Calculated properties

Compound  Symmetry  expt.  Method  Remark  Result
Na3FeH7  P42/mnm  -  DFT-r2SCAN  -  mean electron mass 1.10 m_e
K2TlCrCl8  P2/m  -  r²SCAN+U+rVV10  -  net moment 0.25 μB/atom
DyWC₂ (dysprosium tungsten carbide)  No. 62  -  DFT-r2SCAN  -  energy of formation -0.41 eV/atom
TaCr2Si6  C222  -  DFT-r2SCAN  -  plasma frequency 1.14 eV; rms Fermi velocity 2.33 ×10⁵ m/s; resistivity times mean free path 98.8 ×10⁻¹⁶ Ω m²; lowest plasma frequency 0.57 eV; highest plasma frequency 1.66 eV; resistivity times mean free path along best axis 52.8 ×10⁻¹⁶ Ω m²
NaAgV2O4F4  P2/c  volume 12.42 Å³/atom (100 K, diffraction)  DFT-r2SCAN  -  volume 12.3 Å³/atom
CaRuO₃ (calcium ruthenium oxide)  No. 63  -  DFT-r2SCAN  -  net moment 0.00 μB/atom
Cr₂SiB₂  No. 65  -  DFT-r2SCAN  -  mean Bader basin volume (Cr) 8.7 Å³; mean Bader basin volume (Si) 10.7 Å³; mean Bader basin volume (B) 7.8 Å³
RhCu₅Zn₂ intermetallic  No. 55  -  DFT-r2SCAN  -  energy of formation -0.14 eV/atom
BaPaMoO₆ (barium protactinium molybdenum oxide)  No. 163  -  DFT-r2SCAN  -  mean spins with what they induce (Mo) 1 μB
IrCu₂Zn₆ intermetallic  No. 164  -  DFT-r2SCAN  -  permittivity at 633 nm (ε1) -13; permittivity at 633 nm (ε2) 23
Y₆CP₂  No. 14  -  DFT-r2SCAN  -  plasma frequency 1.27 eV; rms Fermi velocity 1.89 ×10⁵ m/s; resistivity times mean free path 63.3 ×10⁻¹⁶ Ω m²; lowest plasma frequency 1.20 eV; highest plasma frequency 1.39 eV; resistivity times mean free path along best axis 52.5 ×10⁻¹⁶ Ω m²
PbGe(PO₄)₂  No. 15  -  DFT-r2SCAN  -  electron mass (at 10° from a) 0.50 m_e; electron mass (along b) 0.51 m_e; electron mass (at 10° from the normal to the ab plane) 0.79 m_e
ordered KMg₀.₅Hg₀.₅F₃  No. 225  -  DFT-r2SCAN  -  mean electron mass 0.65 m_e
Lu₁₅ScO₂₄ (lutetium scandium oxide)  No. 5  -  DFT-r2SCAN  -  volume 13.8 Å³/atom
RhIr₅ intermetallic  No. 65  -  DFT-r2SCAN  -  interband ε2 (0.5 eV) 119; interband ε2 (0.75 eV) 68; interband ε2 (1 eV) 50; interband ε2 (1.25 eV) 39; interband ε2 (1.5 eV) 38; interband ε2 (2 eV) 37
GdCl₂F  No. 15  -  DFT-HSE06  -  theoretical least direct gap 6.28 eV
Na2ZnHf2Se6  C2/m  -  r²SCAN+rVV10  -  electron mass (at 6° from a) 0.45 m_e; electron mass (along b) 0.52 m_e; electron mass (at 6° from the normal to the ab plane) 4.5 m_e
Nb₅Pd₄Si₄ (niobium palladium silicide)  No. 87  -  DFT-r2SCAN  metallic, and in good metals electrons carry most of the heat  bulk over shear modulus 2.24; longitudinal sound speed 6.20 km/s; transverse sound speed 3.28 km/s; mean sound speed 3.66 km/s; Debye temperature 438 K; minimum lattice thermal conductivity 1.1 W/(m K)
Tl₉SmTe₆ (thallium samarium telluride)  No. 87  -  DFT-HSE06  4f levels left out  theoretical least direct gap 1.07 eV
YbAuCd intermetallic  No. 62  -  DFT-r2SCAN  -  mean Bader basin volume (Yb) 17.3 Å³; mean Bader basin volume (Au) 29.1 Å³; mean Bader basin volume (Cd) 22.2 Å³
La₆RhSb₂ (lanthanum rhodium antimonide)  No. 189  -  r²SCAN+rVV10  -  plasma frequency 1.77 eV; rms Fermi velocity 2.02 ×10⁵ m/s; resistivity times mean free path 34.8 ×10⁻¹⁶ Ω m²; lowest plasma frequency 1.67 eV; highest plasma frequency 1.95 eV; resistivity times mean free path along best axis 28.3 ×10⁻¹⁶ Ω m²
LaMg₅Ag₂ intermetallic  No. 71  -  DFT-r2SCAN  -  resistivity times mean free path along worst axis 17.3 ×10⁻¹⁶ Ω m²
cubic perovskite PbVO₃  -  -  DFT-r2SCAN  -  mean field temperature 665 K; Curie Weiss temperature 665 K; magnon bandwidth 775 meV
LaNi₂BiAs (lanthanum nickel bismuth arsenide)  No. 129  -  DFT-r2SCAN  -  interband ε2 (3 eV) 9.8; interband ε2 (5 eV) 9.7